NbSe2Cl2 (P-1); r²SCAN+rVV10; atomic volume: 23.8 Å^3/atom [measured: volume 23.68 Å³/atom (diffraction)]
Li2TiS3 (C2/m); DFT-r2SCAN; mass density: 2.66 g/cm^3; signed distance to the hull of all other phases (positive above): -41 meV/atom; atomisation energy per atom: 4.33 eV atom⁻¹
LiScIn2Cl6 (Fm-3m); r²SCAN+rVV10; magnetization M: 0.00 μB per atom
Li2Ca4Te5 (Imm2); DFT-PBE; atomic volume: 29.9 Å^3/atom
Rb3Mn2Fe2S6 (C2/m); DFT-r2SCAN; ΔEf: -1.11 eV atom⁻¹
LaPdAuSn2 (P4/nmm); DFT-r2SCAN; ΔEf: -0.79 eV atom⁻¹
SbCl5 (C2/m); PBE+D3; ΔEf: -0.78 eV atom⁻¹
YRh3C (Pm-3m); DFT-PBE; ΔEf: -0.50 eV atom⁻¹
Ba2NiTaO6 (Fm-3m); r²SCAN+U; maximum local magnetic moment: 1.41 μB; magnetic polarization J: 0.09 T; absolute DOS spin polarization at EF: 100 %; min(E_non-FM) − EFM: 5 meV per magnetic atom
Ti3W2N6 (I-4m2); DFT-r2SCAN; atomic volume: 9.9 Å^3/atom
rutile-type ZrO2; DFT-PBE; mass density: 5.22 g/cm^3; signed distance to the hull of all other phases (positive above): 44 meV/atom; atomisation energy per atom: 7.52 eV atom⁻¹ [measured: ZrO2 (monoclinic, P21/c): cohesive energy 7.562 eV per atom (0 K); ZrO2 (phase not stated): density 6.1 g/cm³ (structural zirconia ceramic)]
CuTaS3 (Cmcm); DFT-r2SCAN; ΔEf: -0.81 eV atom⁻¹
NiVF4 (Cmmm); DFT-r2SCAN; maximum local magnetic moment: 2.18 μB; magnetic polarization J: 0.17 T; min(E_non-FM) − EFM: -72 meV per magnetic atom
YCo4Ge2 (P42/mnm); DFT-r2SCAN; magnetization M: 0.87 μB per atom
TlBiO2 (P21/m); DFT-r2SCAN; atomic volume: 21.3 Å^3/atom
black orthorhombic CsPbI3; r²SCAN+rVV10; mass density: 5.10 g/cm^3; signed distance to the hull of all other phases (positive above): 25 meV/atom; atomisation energy per atom: 2.80 eV atom⁻¹